Simulation summary

With DFT-LDA, we obtain for ZnTa4In5 [P4/mmm] (on the lattice of ZnZr4In5) a density of states within about 0.2 eV of the Fermi level of 0.781 states/eV per atom. Calculations on TiTaGaC [P-3m1] (on the lattice of HfTaGaC) with DFT-LDA yield a density of states within about 0.2 eV of the Fermi level of 0.341 states/eV per atom. Calculations on CrCu3 [Pm-3m] with r2SCAN meta-GGA (remark: not the ground state) yield a density of states within about 0.2 eV of the Fermi level of 0.396 states/eV per atom, a mean Fermi velocity of 5.762 10⁵ m/s, a spin polarisation near the Fermi level of -18.39 % and a largest spin moment on one atom of 3.742 μB. Calculations on Nb2TaAu2 [I4/mmm] with r2SCAN meta-GGA yield a density of states within about 0.2 eV of the Fermi level of 0.641 states/eV per atom, a shear modulus (Hill average) of 67.48 GPa, a Young's modulus (Hill average) of 181.3 GPa, an elastic constant C11 of 256.6 GPa, an elastic constant C12 of 177.6 GPa and an elastic constant C13 of 146.5 GPa. With mBEEF, we obtain for IrAgCu2Ga4 [P3m1] a density of states within about 0.2 eV of the Fermi level of 0.220 states/eV per atom. With GGA-PBEsol, we obtain for Ta5C3P2 [R-3m] (+3% uniaxial strain along [0001], other dimensions held) a density of states within about 0.2 eV of the Fermi level of 0.274 states/eV per atom, an energy relative to the unstrained cell of 15.74 meV/atom and a uniaxial stress, positive in tension of 13.05 GPa. Calculations on PdTa2Se6 [C2/m] (on the lattice of PdV2Se6) with rev-vdW-DF2 yield a density of states within about 0.2 eV of the Fermi level of 0.471 states/eV per atom. With LDA+SOC, we obtain for Ni5Al4Ge [P4/mmm] a density of states within about 0.2 eV of the Fermi level of 0.390 states/eV per atom. Calculations on TiCr2S6 [C2/m] (-1.5% uniaxial strain along [010]) with r2SCAN+rVV10 yield a density of states within about 0.2 eV of the Fermi level of 0.383 states/eV per atom, a spin polarisation near the Fermi level of 54.28 %, a largest spin moment on one atom of 2.515 μB, an energy relative to the unstrained cell of 1.420 meV/atom and a uniaxial stress, positive in tension of -1.742 GPa. Calculations on MnFe3Al2 [Cmmm] (at 8 GPa) with DFT-LDA yield a density of states within about 0.2 eV of the Fermi level of 0.969 states/eV per atom, a spin polarisation near the Fermi level of 40.02 % and a largest spin moment on one atom of 1.271 μB. With GGA-PBEsol, we obtain for Fe4Co2PdNi [P4mm] (+1% uniaxial strain along [110]) a density of states within about 0.2 eV of the Fermi level of 0.964 states/eV per atom, a spin polarisation near the Fermi level of -69.30 % and a largest spin moment on one atom of 2.830 μB. Calculations on RbPrSe2 [R-3m] with r2SCAN meta-GGA yield a density of states within about 0.2 eV of the Fermi level of 0.797 states/eV per atom, a mean Fermi velocity of 0.533 10⁵ m/s, a spin polarisation near the Fermi level of 100 % and a largest spin moment on one atom of 1.881 μB. With BEEF-vdW, we obtain for Co4ZnIn3 [P4/mmm] a density of states within about 0.2 eV of the Fermi level of 0.703 states/eV per atom. With r2SCAN meta-GGA, we obtain for Heusler NbCo2Al [Fm-3m] (-1% uniaxial strain along [001]) a density of states within about 0.2 eV of the Fermi level of 0.213 states/eV per atom, a mean Fermi velocity of 4.608 10⁵ m/s, a spin polarisation near the Fermi level of 99.98 % and a largest spin moment on one atom of 1.186 μB. When unstrained NbCo2Al (Fm-3m) is measured, the ordered moment is 0.67 μB (for Co). With r2SCAN+D3(BJ), we obtain for Ti3Se4Te2 [P3m1] (at 3 GPa) a density of states within about 0.2 eV of the Fermi level of 0.482 states/eV per atom. Calculations on TlGeTe3 [P21/m] with LAK (remark: doubtful: the cell's symmetry or starting geometry may have kept it from a lower structure) yield a density of states within about 0.2 eV of the Fermi level of 0.306 states/eV per atom.